orthorhombic RbO$_{2}$Cl [#63]
functional: r2SCAN
volume per atom: 20.0 Å^3/atom

Ru [Fm-3m]
functional: HSE12s
remark: doubtful: it includes the strain energy of another functional's geometry
E − E$_{hcp}$: 120.5 meV atom⁻¹

Y2LuAlO [P4/mmm], at 15 GPa
functional: r2SCAN+rVV10
volume per atom: 17.9 Å^3/atom

monoclinic ordered Sn$_{0.375}$Si$_{0.125}$Ge$_{0.5}$ [#8], -1.5% uniaxial strain parallel to [001]
functional: PET-OMat-S (machine-learned potential)
volume per atom: 27.8 Å^3/atom

Sc4LiMg [P-1]
functional: PBEsol
heat of formation: 0.05 eV per atom

monoclinic Pb$_{2}$HgO$_{2}$I$_{2}$ [#12]
functional: rVV10
average electron effective mass: 0.44 m_e

CdZn4S4Se [I-4m2]
functional: PBEsol
heat of formation: -0.75 eV per atom

LaLu3Se4F4 [Imm2]
functional: PBEsol
directional harmonic mean hole mass ⟨1/m$_{h}$*⟩⁻¹: 0.496 m_e
G$_{H}$: 48.80 GPa
VRH Young's modulus: 125.5 GPa
VRH Poisson's ratio: 0.286
longitudinal sound velocity v$_{l}$ (polycrystalline): 4.468 km/s

monoclinic ordered LiGaS$_{0.5}$Se$_{1.5}$ [#5]
functional: r2SCAN
theoretical minimum direct band gap: 2.889 eV

orthorhombic Gd$_{3}$Pd$_{2}$Rh$_{4}$In$_{3}$ [#44]
functional: HISS
theoretical VBM–CBM gap: 0.00 eV

tetragonal GaBAs$_{2}$ [#115], at p = 6 GPa
functional: r2SCAN
volume per atom: 17.0 Å^3/atom

tetragonal WMnAl [#107]
functional: LDA
volume per atom: 13.0 Å^3/atom

monoclinic ordered Ti$_{2}$In$_{0.5}$Ga$_{0.5}$ [#12]
functional: LDA
remark: doubtful: it includes the strain energy of another functional's geometry
heat of formation: -0.29 eV per atom

rhombohedral ytterbium oxychloride [#166], at p = 6 GPa
functional: r2SCAN+D3(BJ)
electronic DOS in a window of about ±0.2 eV centered on the Fermi energy: 3.103 states/eV per atom

cubic ErPtBi [#216], under biaxial strain of +1% in the (001) plane
functional: CHGNet 0.3.0 (machine-learned potential)
volume per atom: 25.3 Å^3/atom

Ca2Co3Au [R-3m]
functional: r2SCAN
cell length a: 5.053 Å
unit-cell parameter c: 13.93 Å
D$_{calc}$: 7.339 g/cm³
average distance from each atom to its closest neighbor: 2.717 Å

cubic Na$_{3}$AgCl$_{3}$Br [#221]
functional: PBEsol
mixing enthalpy with respect to Pm$\bar{3}$m Na$_{4}$Cl$_{3}$Br and Pm$\bar{3}$m Ag$_{4}$Cl$_{3}$Br: 14.18 meV atom⁻¹
VRH Poisson's ratio: 0.306
longitudinal sound velocity v$_{l}$ (polycrystalline): 3.817 km/s
S-wave velocity of the polycrystalline material: 2.018 km/s
Debye temperature Θ$_{D}$ from the average sound velocity: 238.9 K

trigonal Ga$_{3}$PBi$_{2}$ [#156]
functional: HSE06
electronic DOS in a window of about ±0.2 eV centered on the Fermi energy: 0.071 states/eV per atom

tetragonal CaAgSiGe$_{2}$ [#107]
functional: PET-OMat-S (machine-learned potential)
heat of formation: -0.21 eV per atom

Z-phase TaCrN [#129], under biaxial strain of -1.5% in the (001) plane
functional: HSE06
remark: without LO-TO splitting
maximum zone-center phonon frequency (no LO-TO splitting): 659 1/cm

hexagonal aluminum antimonide [#194]
functional: LDA
volume per atom: 22.5 Å^3/atom
observed: AlSb (F-43m): volume 28.86 Å³/atom (diffraction)

orthorhombic Ag$_{2}$FeVS$_{4}$ [#38]
functional: r2SCAN
remark: not the ground state
magnetic moment per atom: 0.14 Bohr magnetons per atom

orthorhombic Si$_{2}$CGe [#42]
functional: r2SCAN
theoretical VBM–CBM gap: 0.00 eV

Cu1 Ge2 Pd1 Sr1 [I-4m2, No. 119]
functional: PET-OMAD-S (machine-learned potential)
heat of formation: -0.57 eV per atom